[r²SCAN] Co1 Hf1 Ir1 Ti1 (space group F4̄3m): unscreened Drude ħω_p = 3.52 eV, energy of the lowest-lying plasmon = 15.21 eV, solar absorptance of an opaque sample = 49 %, visible transmittance T_vis at a film thickness of 10 nm = 25 %, interband ε_2 averaged over 800–2500 nm = 29
[r²SCAN+rVV10] C₃H₁₁N₆O₃PS₂ (space group P1̄): hole effective mass m_h* at 3° from [010] = 5.2 m0, hole mass 16° off the ab-plane normal = 9.7 m0
[r²SCAN] Al2O3 (space group R-3): K/μ = 1.49, compressional wave velocity = 10.2 km/s, transverse elastic wave velocity v_t = 6.09 km/s, average speed of sound = 6.74 km/s, T_Debye = 968 K, minimum lattice thermal conductivity = 2.9 W/m-K [measured: Al2O3 (R-3c): longitudinal speed of sound 10.85 km/s (Voigt-Reuss-Hill average of measured elastic constants), transverse speed of sound 6360 m/s (ceramic, sample density 3.80 g/cm3); Al2O3 (sapphire, R-3c): Debye temperature 1010 K]
[HSE] C₁₆H₂₀O₂ (space group P1̄): calculated band gap = 3.76 eV